Calculated properties

r²SCAN gives monoclinic CSW (C2/m) a calculated energy gap of 0.00 eV. HSE06@PBE predicts that hexagonal silica (SiO2) (P6522) has a calculated direct band gap of 7.568 eV. Experiment gives SiO2 (P42/mnm) an optical gap of 8.75 eV (single crystal, 290 K, optical absorption threshold). MACE-MPA-0 (machine-learned potential) predicts that monoclinic Ge3Ir3PdSi (Pm) has a Voigt–Reuss–Hill shear modulus of 67.71 GPa, an E_Hill of 178.5 GPa, an isotropic Poisson ratio (VRH) of 0.319, a polycrystalline P-wave velocity of 4.550 km/s, a transverse acoustic velocity v_T in polycrystalline form of 2.348 km/s and a Debye temperature from elastic constants of 312.6 K. GGA-PBE predicts that VCr3C4 (Pmmm) has a net magnetic moment μ of 0.39 Bohr magnetons per atom. GGA-PBE gives M'-yttrium tantalate (-1.6% biaxial strain in the (001) plane) a lattice parameter a of 5.066 Å, a b of 5.451 Å, a lattice constant c of 5.392 Å, a ρ_calc of 7.494 g/cm3, an average nearest-neighbor distance of 1.986 Å and a minimum first-shell distance around Ta of 1.879 Å. Experimentally, YTaO4 (M' monoclinic, P2/c) has a density of 7.55 g/cm³ (lightly doped phosphor). Experimentally, YTaO4 (P2/c) has a = 5.11, c = 5.292 Å (XRD, on the paper's own axes). GGA-PBE predicts that trigonal AlAsB2P2 (P3m1) has a directional harmonic mean hole mass ⟨1/m_h*⟩⁻¹ of 0.337 m₀, a Voigt–Reuss–Hill shear modulus of 83.48 GPa, an E_Hill of 200.2 GPa, a second-order elastic constant C11 of 224.3 GPa and a second-order elastic constant C12 of 44.57 GPa. GGA-PBE gives orthorhombic MoO9W2 (Cmmm) (+1.2% biaxial strain in the (001) plane) a volume of 15.7 Å^3/atom. rev-vdW-DF2 predicts that WMo3Te8 (Imm2) (at 1.5 GPa) has a volume of 24.5 Å^3/atom. GFN1-xTB (tight binding) gives trigonal AsGaInP (P3m1) (at 2 GPa) a volume of 23.7 Å^3/atom. GGA-PBEsol gives 3R-copper aluminum oxide a lattice parameter a of 2.857 Å, a lattice constant c of 17.01 Å, a ρ_calc of 5.075 g/cm3 and an average nearest-neighbor distance of 1.878 Å. Experimentally, it has a = 2.861, c = 16.974 Å (powder X-ray diffraction) and a density of 5.104 g/cm³ (rhombohedral, X-ray). MS2 predicts that orthorhombic Br3Cs2I3Sn (Fmm2) (+4.5% shear strain between [001] and [010]) (remark: doubtful) has a directional harmonic mean hole mass ⟨1/m_h*⟩⁻¹ of 0.743 m₀. GGA-PBE gives MnPtSb (F-43m) an E_f of -0.38 eV per atom.